{"formula": "Ruddlesden–Popper Nb2SrLi2O7", "sg": "I4/mmm, tetragonal", "xc": "DD-r2SCANH with spin-orbit coupling", "calculated Eg [eV]": 3.8}
{"formula": "BaGe2S5", "sg": "Fd-3m, cubic", "xc": "r2SCAN+rVV10", "volume per atom [Å³ per atom]": 26, "experimental value": "volume 25.84 Å³/atom (diffraction)"}
{"formula": "neodymium titanium oxide (Nd2Ti2O7)", "sg": "P2_1/c, monoclinic", "xc": "r²SCAN", "mass per unit volume [g cm⁻³]": 6.05, "decomposition energy ΔEd (compound minus competing phases) [meV atom⁻¹]": 13, "experimental value": "Nd2Ti2O7 (P21/m): density 5850 kg/m³"}
{"formula": "KSbBr2F4", "sg": "P4_2/m, tetragonal", "xc": "r²SCAN", "total magnetic moment per atom [Bohr magnetons per atom]": 0.0}
{"formula": "GaInO3 II", "xc": "r²SCAN", "calculated EP at the smallest direct gap [eV]": 3.12}
{"formula": "elpasolite-type GaNaK2F6", "sg": "Fm-3m, cubic", "xc": "r2SCAN, of the electrons alone, at long wavelengths", "optical birefringence": 0.000, "refractive index (RI)": 1.420}
{"formula": "niobium nickel phosphide (NbNiP)", "sg": "Pnma, orthorhombic", "xc": "r²SCAN", "total magnetic moment per atom [Bohr magnetons per atom]": 0.0}
{"formula": "lithium silver hydride (Li3AgH2)", "sg": "P-3m1, trigonal", "xc": "r²SCAN", "width of the transparency window above the lowest plasmon [eV]": 0.09, "width of the hyperbolic energy window [eV]": 1.77, "chroma C*": 18, "lightness index L*": 79, "color coordinate a*": -7, "yellowness (b*)": 16}
{"formula": "BiI2Br", "sg": "Immm, orthorhombic", "xc": "HSE06", "calculated minimum direct energy gap [eV]": 1.71}
{"formula": "PbIBr", "sg": "Pnma, orthorhombic", "xc": "r2SCAN+rVV10, averaged at 300 K", "average effective mass of holes [mₑ]": 1.57}
{"formula": "tetragonal perovskite TiBaO3", "xc": "HSE06", "calculated minimum direct energy gap [eV]": 3.69, "experimental value": "smallest direct gap 3.05 eV (298 K, optical absorption)"}
{"formula": "intermetallic Ru2HfIn", "sg": "Fm-3m, cubic", "xc": "r²SCAN", "mass per unit volume [g cm⁻³]": 12.42, "cohesive energy Ec [eV per atom]": 5.83, "N(EF) [per eV per atom]": 0.949}
{"formula": "rubidium thallium lead fluoride (RbTlPb2F6)", "sg": "Amm2, orthorhombic", "xc": "HSE06", "calculated Eg [eV]": 4.2}
{"formula": "Nb2CH", "sg": "P3m1, trigonal", "xc": "anisotropic Eliashberg theory in PBEsol", "critical temperature within the anisotropic Migdal–Eliashberg formalism [K]": 0.0}
{"formula": "lithium platinum boride (Li2Pt3B)", "sg": "P4_332, cubic", "xc": "r²SCAN", "solar absorptance of a flat surface [%]": 37, "LSPR quality factor −ε′/ε″ (λ = 633 nm)": 0.32, "optical reflectivity at a wavelength of 633 nm [%]": 59, "visible light transmission (VLT) at 10 nm film thickness [%]": 25, "polarization-dependent reflectance difference (633 nm) [points]": 0, "intermediate principal plasma energy normalized to the largest": 1}
{"formula": "cesium zinc arsenide (CsZnAs)", "sg": "Imma, orthorhombic", "case": "gap: HSE06, wavelength: 589, thickness: 500", "xc": "r²SCAN", "calculated EP at the smallest direct gap [eV]": 1.44}